| Formula | Space group | Functional | Result | lab value |
|---|---|---|---|---|
| Th3As4 | I-43d | r2SCAN+rVV10 | incompressibility 105 GPa | - |
| NiPd$_{6}$Hg$_{5}$ | No. 129 | r2SCAN+DMFT at 600 K with a fixed double counting | DMFT magnetic-ion character of the band-edge states (lesser of the two edge values, 0 if there is no gap or a broad band defines it) 0.00 % | - |
| Mn$_{3}$PdF$_{8}$ | No. 3 | r2SCAN+U | calculated bandgap energy 1.54 eV | - |
| CdPo | No. 136 | DFT-r2SCAN | crystal density 6.58 g/cc; signed distance to the hull of all other phases (positive above) 45 meV per atom; cohesive energy E$_{c}$ 1.94 eV per atom | CdPo (sphalerite, F-43m): density = 7.2 g/cm³ |
| Ti$_{3}$CrFe$_{2}$N | No. 227 | DFT-r2SCAN | mean atomic volume 12.2 Å³ per atom | - |
| Li3InP2 | I-42d | DD-RSH-CAM with spin-orbit coupling | calculated bandgap energy 2.25 eV | Li3InP2 (I41/acd): band gap = 1.99 eV (powder, UV-Vis reflectance) |
| Al$_{2}$SnAs$_{2}$ | No. 156 | r2SCAN+rVV10 | crystal density 4.50 g/cc; signed distance to the hull of all other phases (positive above) 40 meV per atom; cohesive energy E$_{c}$ 3.86 eV per atom; DOS at E$_{F}$ 0.11 per eV per atom | - |
| VMo$_{2}$Si$_{2}$ | No. 127 | DFT-r2SCAN | ΔE$_{f}$ -0.36 eV per atom | - |